Calculated properties

Formula & Space group & Case & Method & Result & lab value \\
\hline
Mg2Cu2AsP & P21/m & - & r2SCAN & net magnetic moment μ 0.00 μB/atom & - \\
Bi3O2Se3 & I4/mmm & - & r²SCAN+rVV10 & E_form -0.80 eV/atom & - \\
ErCo2B2 & Fddd & - & PBE & modulus of rigidity 54.3 GPa; Young's modulus 148 GPa & - \\
NaNiFeF6 & R3 & - & PBE & E_form -2.16 eV/atom & - \\
CsB2F7 & C2 & - & r2SCAN & volume 18.7 Å³/atom & - \\
WNi & I41/amd & - & r2SCAN & modulus of rigidity 68 GPa; Young's modulus 188 GPa & - \\
NiScO3 & R3 & - & r2SCAN & E_form -2.41 eV/atom & - \\
MnCoGa4 & P42/mmc & - & r2SCAN & crystallographic density D_x 7.08 g/cm^3; energy above the convex hull of competing phases 99 meV/atom; cohesive energy 3.32 eV/atom; density of states at the Fermi level 0.51 per eV per atom & - \\
Zr2CuSb3 & P-4m2 & compare: mixture & RPBE & volume V from the Hammer–Hansen–Nørskov functional (RPBE) 22.84 Å³/atom; RPBE formation energy -0.448 eV/atom & volume = 22.51 Å³/atom (diffraction) \\
MgMnCrO4 & C2/c & element: Mg & r²SCAN+U & E_hull after complete Mg extraction 169 meV/atom & - \\
K2Hg3Ge2S8 & C2 & - & PBE & net magnetic moment μ 0.00 μB/atom & - \\
Y2ZnFeO6 & P21/c & - & r²SCAN+U & volume 11.2 Å³/atom & - \\
LaIr2SnSi & P4/nmm & - & r2SCAN & volume 19.4 Å³/atom & - \\
LaEuScZrO6 & P21 & - & r2SCAN & crystallographic density D_x 6.42 g/cm^3; energy above the convex hull of competing phases 3 meV/atom; cohesive energy 6.99 eV/atom & - \\
YbFe4Al8 & I4/mmm & - & r2SCAN & crystallographic density D_x 5.37 g/cm^3; energy above the convex hull of competing phases -30 meV/atom; cohesive energy 4.15 eV/atom; density of states at the Fermi level 0.53 per eV per atom & - \\
NaZn2InS4 & R-3m & - & r2SCAN & electronic contribution to the dielectric constant from r2SCAN 5.37 & - \\